Calculated properties

According to PBEsol+D3(BJ), diamond (C) ((001)-plane biaxial strain: +1%) has a computed band gap of 3.70 eV. When unstrained C (diamond, Fd-3m) is measured, the band gap is 5.47 eV.
At the HSE06@PBE level, orthorhombic ordered Ga$_{0.75}$Al$_{0.25}$As (No. 25) ((100)-plane biaxial strain: +2%) shows a computed band gap of 1.18 eV. Experimentally, Ga0.75Al0.25As (alloy, F-43m) has a band gap of 1.81 eV (film, 300 K, direct, reflectivity).
According to r2SCAN meta-GGA, M'-YTaO4 (P2/c) has a volume of 12.3 Å³ per atom. In experiments on YTaO4 (P2/c), the volume is 12.22 Å³/atom (diffraction).
At the rSCAN level, tetragonal K$_2$SnCl$_6$ (under uniaxial strain of +1.5% in the [001] direction) shows a mean electron effective mass of 0.65 electron masses.
At the AM05 level, rhombohedral ordered Sc$_{0.5}$Ga$_{0.5}$N (No. 166) (remark: doubtful: it includes the strain energy of another functional's geometry) shows a formation energy of -0.99 eV per atom.
According to DFT (PBEsol), tetragonal NbVCo$_3$Cu$_3$ (No. 115) has a formation energy of 0.06 eV per atom.
At the GW (G0W0@PBE) level, hexagonal ZrSiC$_2$ (No. 186) ((0001)-plane biaxial strain: -2%) shows a computed smallest direct gap of 1.099 eV.
At the DFT (PBE) level, cubic SrHfO3 (Pm-3m) shows a computed smallest direct gap of 4.062 eV. When SrHfO3 (Pnma) is measured, the band gap is 6.1 eV (film, spectroscopic ellipsometry).
At the PBEsol+D3(BJ) level, rhombohedral ordered Mg$_{0.5}$Zn$_{0.5}$Se (No. 160) (pressurized to 1.5 GPa) shows a computed band gap of 1.77 eV.
At the revTPSS level, Sr2TiPbO6 (Fm-3m) shows a computed band gap of 2.12 eV.
According to r2SCAN meta-GGA, tetragonal MnSn (No. 123) (remark: doubtful: it includes the strain energy of another functional's geometry) has a formation energy of 0.13 eV per atom.
At the GLLB-SC level, wurtzite ZnS (initial structure: wurtzite) shows a computed smallest direct gap of 3.564 eV. In experiments on ZnS (P63mc), the band gap is 3.91 eV (2H, 2 K, gap at Gamma).
At the RPBE level, rock salt TiN (No. 225) ((110)-plane biaxial strain: +2%) shows a density of states within about 0.2 eV of the Fermi level of 0.461 states/eV per atom, a mean Fermi velocity of 6.516 10⁵ m/s, an energy relative to the unstrained cell of 12.39 meV/atom and a mean in-plane stress, positive in tension of 10.17 GPa.
At the rev-vdW-DF2 level, trigonal WNb$_3$S$_7$Se (No. 156) shows a volume of 19.3 Å³ per atom.
At the HSE06@PBE level, orthorhombic ordered Sn$_{0.5}$Ge$_{0.5}$Se (No. 26) (under uniaxial strain of -4.5% in the [100] direction) shows a computed smallest direct gap of 1.547 eV.
At the r2SCAN meta-GGA level, NaMgSb (P4/nmm) (on the lattice of NaMgBi) shows a computed smallest direct gap of 1.624 eV.
At the DFT-LDA level, Sb2Te3 (R-3m) shows a lowest optical phonon at the zone centre (negative if imaginary) of 52.58 cm⁻¹.
According to r2SCAN meta-GGA, orthorhombic Ta$_3$VO$_{10}$ (No. 38) (remark: doubtful) has a hole mass (harmonic mean over directions) of 4.143 m_e.
At the r²SCAN+rVV10 level, InGaSSe (R3m) (+3% uniaxial strain along [11-20]) shows a mean electron effective mass of 0.14 electron masses.
At the GLLB-SC level, monoclinic ordered Ge$_{0.1875}$Si$_{0.8125}$ (No. 8) ((001)-plane biaxial strain: -0.8%) shows a hole mass (harmonic mean over directions) of 0.217 m_e.
According to CHGNet 0.3.0 (machine-learned potential), hcp Cr has an energy relative to the bcc structure of 119.5 meV/atom.
At the DFT (PBEsol) level, hexagonal MoP (No. 187) ((0001)-plane biaxial strain: +1.2%) shows a density of states within about 0.2 eV of the Fermi level of 0.415 states/eV per atom, a mean Fermi velocity of 5.934 10⁵ m/s, an energy relative to the unstrained cell of 4.749 meV/atom and a mean in-plane stress, positive in tension of 4.559 GPa.
At the r2SCAN meta-GGA level, cubic TlHgCl$_3$ (No. 221) shows a density of 5.829 g/cm³, a mean distance to the nearest neighbour of 2.849 Å, a lattice constant a of 5.262 Å and a mean distance from the Tl site to its 12 nearest neighbours of 3.720 Å.
According to PW91, HgZnS2 (P3m1) (+1.6% uniaxial strain along [0001], other dimensions held) has an energy relative to the unstrained cell of 2.079 meV/atom and a uniaxial stress, positive in tension of 1.796 GPa.
According to PBE+D3(BJ), hexagonal ReMo₃S₈ (P6̄m2) (under uniaxial strain of -3% in the [11̄00] direction) has a mean transverse strain of 0.583 %.
At the rVV10 level, a nanosheet of MgO shows an ionization potential of 5.35 eV.
At the DFT (PBEsol) level, Ta2W (Fmmm) (+0.75% uniaxial strain along [100]) shows a longest distance from W to its first shell of neighbours of 2.816 Å and a mean transverse strain of -0.263 %.
According to revTPSS, trigonal LiAgSn$_2$ (No. 164) (pressurized to 0.5 GPa) has a computed band gap of 0.00 eV.
At the DFT (PBE) level, tetragonal PrCr$_4$Al$_8$ (No. 139) shows a volume of 15.9 Å³ per atom.
At the r2SCAN meta-GGA level, orthorhombic TiSiGe (No. 22) shows a density of states within about 0.2 eV of the Fermi level of 0.343 states/eV per atom.
At the DFT (PBEsol) level, monoclinic ordered Hf$_{0.25}$Ti$_{0.75}$O$_2$ (No. 8) ((001)-plane biaxial strain: +1.2%) shows a lattice constant a of 12.64 Å, a lattice constant b of 3.881 Å, a lattice constant c of 8.735 Å, a density of 4.934 g/cm³, a mean distance to the nearest neighbour of 1.863 Å and a shortest distance from O to its first shell of neighbours of 1.745 Å.
According to PET-OMAD-S (machine-learned potential), SnMoO4F2 (Pmmm) (at 2 GPa) has a volume of 14.9 Å³ per atom.